hexagonal Mn3Ge; r²SCAN; magnetic moment: 2.6 μB per atom [expt.: Mn3Ge (D0_22, I4/mmm): saturation moment per atom = 0.23 μB (298 K, composition Mn3.4Ge)]
MnSeF (P3m1, #156), [11-20]–[1-100] shear strain: +0.75%; r²SCAN; magnetic moment: 1.3 μB per atom
Pt6AuMn (Fm-3m, #225); SCAN (remark: not the ground state); magnetic moment: 0.6 μB per atom
MoTeS4 (P2/m, #10), +2% equibiaxial strain in (100); LDA; magnetic moment: 0.2 μB per atom
Fe5Al4Si (P4/mmm, #123), +3% equibiaxial strain in (110); PBEsol; magnetic moment: 0.3 μB per atom
VCu3 (Pm-3m, #221), keeping the VIr3 lattice; HSE06; magnetic moment: 1.0 μB per atom
Fe5NiGa2 (I4/mmm), -3% biaxial strain in the (100) plane, other dimensions held; optB86b-vdW; magnetic moment: 1.4 μB per atom
Cu2CrBr6 (R-3, #148); PBEsol; magnetic moment: 0.4 μB per atom
Ba2V3O9 (P21, #4), +1% equibiaxial strain in (001); r²SCAN; magnetic moment: 0.1 μB per atom
CmCo2 (Fd-3m); LDA (remark: not the ground state); magnetic moment: 2.2 μB per atom
Nb2Mn (I4/mcm, #140); HSE06; magnetic moment: 0.6 μB per atom
TiVI6 (P-31m, #162); r2SCAN+D3(BJ) (remark: not the ground state); magnetic moment: 0.4 μB per atom
Fe2CoSi (F-43m, #216), keeping the Fe2CoGe lattice; HSE06; magnetic moment: 1.7 μB per atom [expt.: unstrained Fe2CoSi (F-43m): saturation moment per atom = 1.22 μB (polycrystal, 5 K, SQUID magnetometry at 5 T)]
CoC2N2S2 (C2/m, #12), under 2 GPa pressure; PBEsol+SOC; magnetic moment: 0.1 μB per atom
MgVO2 (C2/m, #12), uniaxial strain ε = +2% along [100]; PBEsol; magnetic moment: 0.0 μB per atom
OsAlCl6 (R-3m); MVS (remark: not the ground state); magnetic moment: 0.0 μB per atom
CrFe4Ni (F-43m); r2SCAN+rVV10; magnetic moment: 2.5 μB per atom
VPbO2 (R-3m, #166), uniaxial strain ε = -2% along [11-20]; optB88-vdW; magnetic moment: 0.4 μB per atom
BaMnSO (P21/m, #11); DD-RSH-CAM; magnetic moment: 0.0 μB per atom
Ti3AuN (Pm-3m, #221), +2% equibiaxial strain in (001); MS1; magnetic moment: 0.2 μB per atom
Ti4CoIrAl4 (P-1, #2); r²SCAN; magnetic moment: 0.3 μB per atom
Ti2AgAl3 (R-3m); PBEsol; magnetic moment: 0.1 μB per atom
Cr6AlSi (P4/mmm); r²SCAN (remark: doubtful); magnetic moment: 0.6 μB per atom
Sr2IrBiO6 (P-1, #2), keeping the Ba2IrBiO6 lattice; PBEsol; magnetic moment: 0.2 μB per atom
Zn3CoN (P4/mmm, #123), uniaxial strain ε = +2% along [001]; HSE12s; magnetic moment: 0.4 μB per atom
CrPt2Pd (P4/mmm); LDA+SOC; magnetic moment: 0.6 μB per atom
FeGa2 (Pmmm, #47); PBEsol; magnetic moment: 0.0 μB per atom
LaPdMnGe2 (I-4m2), -1% biaxial strain in the (110) plane; GAM; magnetic moment: 0.8 μB per atom
cubic Mn2RuSn (F-43m, #216); PBEsol (remark: doubtful: the cells may be in different spin or electronic states, so their differences needn't come from the stated change); magnetic moment: 1.5 μB per atom
MnTiF6 (R-3, #148); B3PW91; magnetic moment: 0.6 μB per atom
Ru7Al2 (P-3m1), on the lattice of Fe7Al2; OFR2; magnetic moment: 0.1 μB per atom
MgRuGe2O6 (C2/m, #12), keeping the MgRuPb2O6 lattice; HSE06; magnetic moment: 0.2 μB per atom